{"compound": "CS₂", "space_group": "P4₂/mnm, no. 136", "system": "pressurized to 0.5 GPa", "method": "PBEsol+D3(BJ)", "bulk modulus B0 [GPa]": 11}
{"compound": "TaRh₃", "space_group": "P6₃/mmc, no. 194", "system": "at the lattice parameters of TaCo₃", "method": "DFT-r2SCAN", "bulk modulus B0 [GPa]": 701}
{"compound": "NbSiC₂", "space_group": "R3m, no. 160", "method": "PET-OMat-S (machine-learned potential)", "bulk modulus B0 [GPa]": 184}
{"compound": "RbTlP", "space_group": "C2/m", "method": "PET-MAD-S 1.6 (machine-learned potential)", "bulk modulus B0 [GPa]": 25}
{"compound": "CoFe", "space_group": "P3̄m1, no. 164", "method": "DFT-r2SCAN", "bulk modulus B0 [GPa]": 201, "expt.": "CoFe (Pm-3m): bulk modulus 188 GPa (300 K)"}
{"compound": "Zr₃PdNi₃P₄", "space_group": "Pm, no. 6", "method": "PET-OMat-S (machine-learned potential)", "bulk modulus B0 [GPa]": 149}
{"compound": "In₃Al₃P₂Sb₃As", "space_group": "P1, no. 1", "method": "MACE-MPA-0 (machine-learned potential)", "bulk modulus B0 [GPa]": 58}
{"compound": "BaZrNi₂Sb₂", "space_group": "R3m, no. 160", "method": "SevenNet-0 (machine-learned potential)", "bulk modulus B0 [GPa]": 58}